With GW (G0W0@PBE), we obtain for tin carbide in P6<sub>3</sub>mc ((0001)-plane biaxial strain: +3%) a calculated E<sub>g</sub> of 0.83 eV.
Calculations on a two-dimensional structure of Sc<sub>2</sub>As<sub>2</sub>SeS<sub>3</sub>Te<sub>2</sub> with DFT-HSE06 (remark: doubtful) yield an E<sub>vac</sub> − E<sub>CBM</sub> of 4.87 eV.
Calculations on Sc<sub>2</sub>InGaO<sub>6</sub> in P-3m1 with SevenNet-l3i5 (machine-learned potential) (remark: without LO-TO splitting) yield a top zone-centre optical mode of 599 cm⁻¹.
Calculations on Ta2WRu9 in P4/mmm (+0.5% biaxial strain in the (001) plane) with SevenNet-0 (machine-learned potential) yield a V/N of 14.9 Å³ per atom.
Calculations on InGa<sub>5</sub>P<sub>6</sub> in P3m1 with PET-OMat-S (machine-learned potential) yield an elastic stiffness coefficient c<sub>44</sub> of 37.11 GPa, a Poisson's ratio (Voigt–Reuss–Hill average) of 0.248, a calculated Vickers hardness (empirical relation) of 6.611 GPa, a polycrystalline longitudinal sound velocity of 5.631 km s⁻¹, an aggregate shear-wave velocity V<sub>S</sub> of 3.258 km s⁻¹ and a θ<sub>D</sub>^el of 385.5 K.
Calculations on Sr2RuSnO6 in #87 with WC yield a net spin moment of 0.20 μ_B/atom.
With PBE+D3(BJ), we obtain for Si2CO2 in I-4m2 (remark: doubtful) a harmonic mean of the directional hole effective masses of 1.006 mₑ, a Voigt–Reuss–Hill shear modulus of 58.83 GPa, an aggregate Young's modulus Y (VRH) of 139.5 GPa, an elastic stiffness coefficient c<sub>44</sub> of 23.65 GPa and a Poisson's ratio (Voigt–Reuss–Hill average) of 0.186.
Calculations on LiAgSe in F-43m with MACE-MPA-0 (machine-learned potential) yield a polycrystalline longitudinal sound velocity of 3.480 km s⁻¹, an aggregate shear-wave velocity V<sub>S</sub> of 1.676 km s⁻¹ and a θ<sub>D</sub>^el of 204.1 K.
With optB88-vdW, we obtain for PtCd<sub>2</sub>Zn in P4/mmm a min. optical phonon freq. at Γ (imag. as negative) of 70.71 cm⁻¹.
Calculations on ZnCd<sub>3</sub>S<sub>4</sub> in Amm2 (chemically ordered, Ima2) with PET-MAD-S 1.6 (machine-learned potential) yield a total energy with respect to the P-43m-ordered phase of 11.05 meV/atom.
Calculations on TaWSe<sub>4</sub> in P-6m2 with DFT (LDA) yield an electronic DOS in a window of about ±0.2 eV centered on the Fermi energy of 0.438 states/eV per atom.
With PBE0@PBE, we obtain for a sheet of HfZrS4 a calculated direct gap E<sub>g</sub>,dir of 2.921 eV.
With PBE+D3(BJ), we obtain for CdI2-type hafnium diselenide (uniaxially strained by -0.5% along [11-20]) a V/N of 24.1 Å³ per atom.
Calculations on Te<sub>2</sub>V<sub>2</sub>O<sub>9</sub> in Fdd2 with DFT-PBEsol (remark: doubtful) yield a harmonic mean of the directional hole effective masses of 2.728 mₑ.
With HSE06@PBE, we obtain for a two-dimensional structure of CdSeMoO<sub>6</sub> (biaxial in-plane strain ε = +0.5%) a calculated E<sub>g</sub> of 5.06 eV.
Calculations on Sb<sub>3</sub>AlPAs<sub>3</sub> in Pm with DFT-PBEsol (remark: without LO-TO splitting) yield a top zone-centre optical mode of 281 cm⁻¹.
Calculations on Cu3TeS3Cl in R3m (+3% biaxial strain in the (0001) plane) with WC yield an electron effective mass m* of 0.32 mₑ.
Calculations on KNb<sub>4</sub>O<sub>5</sub>F in P4/mmm with DFT-r2SCAN yield an electronic DOS in a window of about ±0.4 eV centered on the Fermi energy of 0.202 states/eV per atom.
Calculations on Lu<sub>4</sub>Ti<sub>3</sub>O<sub>12</sub> in R-3 ((0001)-plane biaxial strain: -3%) with DFT-r2SCAN (remark: doubtful) yield an electron effective mass m* of 1.99 mₑ.
With SCAN, we obtain for MnFeNi<sub>6</sub> in P4/mmm ((001)-plane biaxial strain: +1%) a net spin moment of 1.36 μ_B/atom.
Calculations on cubic double perovskite Rb2KBiF6 with WC (remark: doubtful) yield an electron effective mass m* of 2.74 mₑ.
With DFT-PBEsol, we obtain for LiMgAuSn in F-43m (remark: doubtful) an average electron speed at the Fermi level of 7.901 10⁵ m/s.
Experiment gives AgCl (Fm-3m) a volume of 21.33 Å³/atom (diffraction). Calculations on rock salt silver(I) chloride in Fm-3m with DFT-PBEsol yield a V/N of 20.0 Å³ per atom.
Calculations on GeSi<sub>2</sub>N<sub>4</sub> in Pm (uniaxially strained by -1.5% along [100]) with optB88-vdW yield a calculated direct gap E<sub>g</sub>,dir of 4.065 eV.